DFT results

## RuNb2, film with its surfaces parallel to the (001) planes, slab thickness of about 10 Å
LDA results
density of states within about 0.2 eV of the Fermi level: 1.518 states/eV per atom

## Sc2SbSe in R-3m, no. 166, tantalum on the scandium site, 1/14 substitution
r2SCAN results
lattice constant a: 3.990 Å
lattice constant c: 19.65 Å
mean distance from the doped site to its 6 nearest neighbours: 2.802 Å
change in volume per atom: -1.223 %

## Sc8Co6GaGe in I4/mmm
MACE-MPA-0 (machine-learned potential) results
formation energy: -0.43 eV/atom

## Ga2RuCa in Pnma, no. 62, (100) surface, 3.7-Å-thick slab
PBEsol results
surface energy: 1.35 J/m2

## Sn5PbTe6 in C2/m, no. 12, (010) surface, 6.7-Å-thick slab
SCAN results
work function: 4.55 eV

## Sc2Ru4GaAl in P4/mmm
TM results
density of states within about 0.4 eV of the Fermi level: 1.014 states/eV per atom

## BaAgBiSe3 in P21/m, (010) surface, 6.4 Å film
r2SCAN results
surface energy: 0.56 J/m2

## HgCu2SiSSe3 in Cm, no. 8, (010) surface, 12.0-Å-thick slab
LDA results
theoretical band gap: 0.91 eV

## SnAu3Cu2 in P1, no. 1
r2SCAN results
formation energy: 0.00 eV/atom

## In2IrBa in Cmcm, no. 63, (110) surface, 12.3-Å-thick slab
r2SCAN+D3(BJ)-ATM results
work function: 3.93 eV

## CuRh2Si in Fm-3m, no. 225, nickel on the copper site, 1/8 substitution
PBEsol results
density of states within about 0.4 eV of the Fermi level: 0.554 states/eV per atom
spin polarisation near the Fermi level: -5.94 %
net spin moment of the cell: 0.711 μB
largest spin moment on one atom: 0.365 μB

## BaH2TeO2F4 in Pmn21, (100) surface, 16.4 Å film
HSE06 results
theoretical band gap: 6.38 eV
measured: bulk BaH2TeO2F4 (Pmn21): optical gap = 5.9 eV

## Ti2NbMo3 in Amm2, (010) surface, 6.5 Å film
HISS results
remark: doubtful: it includes the strain energy of another functional's geometry
surface energy: 2.89 J/m2

## ZnSnSSe, 2D sheet
PBEsol results
remark: doubtful
electron affinity: 3.91 eV

## Pb2Fe in I4/mcm, no. 140
mBEEF results
theoretical band gap: 0.00 eV

## In2PSb in Amm2, no. 38, (110) surface, 9.1-Å-thick slab
HSE06 results
work function: 4.52 eV

## AgPd2Sc2 in P4/mbm, no. 127, (100) surface, 11.0-Å-thick slab
HISS results
remark: doubtful
density of states within about 0.2 eV of the Fermi level: 0.500 states/eV per atom

## AlB2-type HfB2, (10-11) surface, 10.6-Å-thick slab
HSE03 results
remark: doubtful: it includes the strain energy of another functional's geometry
surface energy: 3.16 J/m2

## WVNb2C3 in R3m, no. 160, (11-20) surface, 7.7-Å-thick slab
optB88-vdW results
work function: 4.06 eV

## VNb5 in C2/m, no. 12, (100) surface, 9.7-Å-thick slab
PBEsol results
surface energy: 2.45 J/m2

## Al2Fe2La2C in C2/m, no. 12, (010) surface, 10.5-Å-thick slab
HSE06 results
remark: doubtful: it includes the strain energy of another functional's geometry
surface energy: 1.65 J/m2

## ZrHfSe2Te2 in P3m1, no. 156, niobium on the zirconium site (site 1 of 2), 1/6 substitution
HSE06+D3(BJ) results
substitution energy: 2.27 eV

## AgYSe2 in P-3m1, no. 164, (11-20) surface, 12.1-Å-thick slab
r2SCAN+SOC results
remark: doubtful: it includes the strain energy of another functional's geometry
surface energy: 0.66 J/m2

## AlMoN2 in P3m1, no. 156, (11-20) surface, 9.0-Å-thick slab
r2SCAN results
mean distance to the nearest neighbour: 1.885 Å
distance between the film's outermost nuclei: 7.648 Å
shortest distance between two atoms: 1.809 Å

## BiAuPd4Mg2 in R-3m, no. 166, (11-20) surface, 4.5-Å-thick slab
r2SCAN+SOC results
density of states within about 0.2 eV of the Fermi level: 0.469 states/eV per atom

## YbCo2Si2 in Fmmm
HSEsol results
density of states within about 0.4 eV of the Fermi level: 0.353 states/eV per atom

## fcc Ir in Fm-3m, Re substituting for Ir, 6.25% Re
HSE06 results
density of states within about 0.4 eV of the Fermi level: 0.704 states/eV per atom

## Zr5TaRu8AlGa in P2/m
MGGAC results
density of states within about 0.4 eV of the Fermi level: 0.255 states/eV per atom

## Hf4ZrC2N3 in C2/m, (110) surface, 9.1 Å film
PBEsol results
work function: 3.88 eV

## Ni3Cu3Al2 in R3m
rMS-RPBEl results
density of states within about 0.4 eV of the Fermi level: 0.529 states/eV per atom

## Ga4PtIr3 in P4/mmm, no. 123, (110) surface, 8.2-Å-thick slab
PBEsol results
density of states within about 0.2 eV of the Fermi level: 0.462 states/eV per atom

## Co7Zr4Ge6 in Im-3m, no. 229, aluminum on the cobalt site (6-fold site), 1/14 substitution
HSE06 results
density of states within about 0.4 eV of the Fermi level: 0.525 states/eV per atom